{"compound": "CsCl-type thallium chloride", "method": "DFT-LDA", "lattice constant a [Å]": 3.694, "lab value": "a = 3.84 Å"}
{"compound": "CuHg(SeO3)2", "space_group": "#14", "method": "revPBE", "remark": "it relaxed far from the starting structure", "lattice constant a [Å]": 8.271, "lattice constant b [Å]": 14.453, "lattice constant c [Å]": 8.285, "cell angle β [degrees]": 103.52}
{"compound": "CuAl2-type diiron boride", "method": "B3LYP", "lattice constant a [Å]": 5.140, "lattice constant c [Å]": 4.362, "lab value": "a = 5.11, c = 4.249 Å (CuAl2 type)"}
{"compound": "L12 ZrRh3", "method": "r2SCANh", "lattice constant a [Å]": 3.916, "lab value": "a = 3.928 Å (Cu3Au-type, zirconium-rich limit of homogeneity range)"}
{"compound": "bismuth copper oxyselenide", "space_group": "#129", "method": "r²SCAN", "lattice constant a [Å]": 3.918, "lattice constant c [Å]": 9.030, "lab value": "a = 3.929, c = 8.929 Å (powder XRD)"}
{"compound": "TaCl3", "space_group": "C2/m", "method": "AM05", "remark": "it relaxed far from the starting structure", "lattice constant a [Å]": 6.189, "lattice constant b [Å]": 9.782, "lattice constant c [Å]": 9.749, "cell angle β [degrees]": 100.58}
{"compound": "CsCl-type cobalt aluminide", "method": "GGA-PBE", "lattice constant a [Å]": 2.852, "lab value": "a = 2.86 Å"}
{"compound": "zinc blende aluminum arsenide", "space_group": "#216", "method": "HSEsol", "lattice constant a [Å]": 5.652, "lab value": "a = 5.661 Å (zincblende, 298 K)"}
{"compound": "CsSc(SeO3)2", "space_group": "#62", "method": "GGA-PBEsol", "lattice constant a [Å]": 17.653, "lattice constant b [Å]": 5.619, "lattice constant c [Å]": 6.953, "lab value": "a = 17.48, b = 5.604, c = 6.992 Å (298 K, diffraction, on the paper's own axes)"}
{"compound": "trinickel boride", "space_group": "#62", "method": "LAK", "lattice constant a [Å]": 5.200, "lattice constant b [Å]": 6.661, "lattice constant c [Å]": 4.415, "lab value": "a = 5.222, b = 6.617, c = 4.392 Å (polycrystal, 293 K, Guinier powder X-ray diffraction, on the paper's own axes)"}
{"compound": "CrF3", "space_group": "R-3c", "method": "vdW-DF3-opt2", "lattice constant a [Å]": 4.904, "lattice constant c [Å]": 13.295, "lab value": "a = 4.989, c = 13.219 Å (VF3 type)"}
{"compound": "rock-salt PbTe", "space_group": "Fm-3m", "method": "r²SCAN", "lattice constant a [Å]": 6.540, "lab value": "a = 6.462 Å (rocksalt, 300 K)"}
{"compound": "zirconium tetrachloride", "space_group": "#13", "method": "RPBE", "remark": "it relaxed far from the starting structure", "lattice constant a [Å]": 7.488, "lattice constant b [Å]": 8.881, "lattice constant c [Å]": 6.488, "cell angle β [degrees]": 106.66, "lab value": "a = 6.361, b = 7.407, c = 6.256 Å (X-ray diffraction, on the paper's own axes)"}
{"compound": "tetragonal thallium monoselenide", "space_group": "#140", "method": "r²SCAN", "lattice constant a [Å]": 8.147, "lattice constant c [Å]": 7.083, "lab value": "a = 8.03, c = 7.014 Å"}
{"compound": "niobium pentafluoride", "space_group": "#12", "method": "r2SCAN+rVV10", "lattice constant a [Å]": 9.361, "lattice constant b [Å]": 14.164, "lattice constant c [Å]": 4.869, "cell angle β [degrees]": 98.75, "lab value": "a = 9.627, b = 14.456, c = 5.128 Å (293 K, powder XRD, on the paper's own axes)"}
{"compound": "Zr5Pb3", "space_group": "#193", "method": "GGA-PBEsol", "lattice constant a [Å]": 8.549, "lattice constant c [Å]": 5.798, "lab value": "a = 8.53 Å (Mn5Si3 type)"}
{"compound": "A15 niobium-tin", "method": "BLYP", "lattice constant a [Å]": 5.393, "lab value": "a = 5.289 Å (Cr3Si type, 75 at.% Nb)"}
{"compound": "vacancy-ordered double perovskite cesium tellurium bromide", "space_group": "#225", "method": "HSEsol", "lattice constant a [Å]": 10.896, "lab value": "a = 10.888 Å (diffraction)"}
{"compound": "hausmannite (manganese(II,III) oxide)", "method": "vdW-DF3-opt2", "lattice constant a [Å]": 5.727, "lattice constant c [Å]": 9.343, "lab value": "a = 5.76, c = 9.41 Å (hausmannite)"}
{"compound": "ThCr2Si2-type BaPd2As2", "method": "DFT-LDA", "lattice constant a [Å]": 4.409, "lattice constant c [Å]": 10.290, "lab value": "a = 4.486, c = 10.315 Å (high-temperature form, ThCr2Si2 type)"}
{"compound": "tongbaite (chrome carbide)", "method": "revTPSS", "lattice constant a [Å]": 5.437, "lattice constant b [Å]": 2.776, "lattice constant c [Å]": 11.363, "lab value": "a = 5.533, b = 2.829, c = 11.472 Å (diffraction, on the paper's own axes)"}
{"compound": "Heusler Pd2TiSn", "space_group": "#225", "method": "SCAN", "lattice constant a [Å]": 6.394, "lab value": "a = 6.335 Å (cubic MnCu2Al-type full Heusler, 300 K, powder XRD)"}
{"compound": "YAB (YAl3(BO3)4)", "space_group": "R32", "method": "revPBE+D3", "lattice constant a [Å]": 9.335, "lattice constant c [Å]": 7.240, "lab value": "a = 9.287 Å"}
{"compound": "SrMgSnSe4", "space_group": "#43", "method": "r²SCAN", "lattice constant a [Å]": 21.963, "lattice constant b [Å]": 22.116, "lattice constant c [Å]": 13.490, "lab value": "a = 21.76, b = 21.858, c = 13.406 Å (293 K, diffraction, on the paper's own axes)"}